1. AuBiOTe [Cmme]: PBEsol+D3(BJ) volume 20.4 Å³/atom
2. MgLaZnIn [F-43m]: r2SCAN+SOC volume 24.5 Å³/atom
3. AlB2N3 [P3m1], 1.5 GPa: r2SCAN meta-GGA volume 7.4 Å³/atom
4. Ta2NbWO6 [R3]: PET-MAD-S 1.6 (machine-learned potential) volume 11.3 Å³/atom
5. K2LiScI2Br4 [I4/m], -1.5% biaxial strain in the (110) plane: PET-OMAD-S (machine-learned potential) volume 30.3 Å³/atom
6. Na2YSbS4 [P2/m]: r2SCAN meta-GGA volume 22.8 Å³/atom
7. In3BP4 [Amm2]: GFN1-xTB (tight binding) volume 22.7 Å³/atom
8. LiAlTe2 [I-42d]: HSE06 hybrid DFT volume 30.0 Å³/atom
9. α-PbO2-type SnO2 [Pbcn]: GGA-PBEsol volume 11.9 Å³/atom [experimental value: SnO2 (P42/mnm): volume = 11.97 Å³/atom (diffraction)]
10. Ta4CoSi [I422]: DFT-LDA volume 15.2 Å³/atom
11. ZrPtS2Te2 [P3m1]: r2SCAN+rVV10 volume 25.6 Å³/atom
12. In3Al4P7 [R3m], uniaxial strain ε = +1.2% along [1-100]: PET-OMAD-S (machine-learned potential) volume 22.6 Å³/atom
13. rock-salt ZrC [Fm-3m]: GGA-PBEsol volume 12.7 Å³/atom [experimental value: volume = 12.98 Å³/atom (298 K, diffraction)]
14. Bi2OS2 [P4/nmm]: PET-MAD-S 1.6+D3(BJ) (machine-learned potential) volume 21.6 Å³/atom
15. Pt3SSe2Te3 [P3m1], uniaxial strain ε = +3% along [1-100]: HSE06+D3(BJ) volume 20.7 Å³/atom
16. Mo2SnPb3 [Fmm2]: r2SCAN+SOC volume 22.1 Å³/atom
17. ordered HgS0.75Te0.125Se0.125 [Pm]: HSE06 hybrid DFT volume 27.4 Å³/atom
18. ordered Si0.25Ge0.75N [Pm]: DFT-LDA volume 13.5 Å³/atom
19. Ca3NF3 [Pm-3m]: r2SCAN meta-GGA volume 15.7 Å³/atom
20. ordered Sc0.75Ga0.25N [C2/m]: GGA-PBEsol volume 10.8 Å³/atom
21. HfTiSi [Fmmm]: r2SCAN meta-GGA volume 17.0 Å³/atom
22. ScMoN3 [Ama2]: MACE-MPA-0 (machine-learned potential) volume 13.3 Å³/atom
23. K2PdS2 [Cmc21]: r2SCAN meta-GGA volume 24.9 Å³/atom
24. Au2AgCuIn2 [P-4m2]: r2SCAN-L volume 21.5 Å³/atom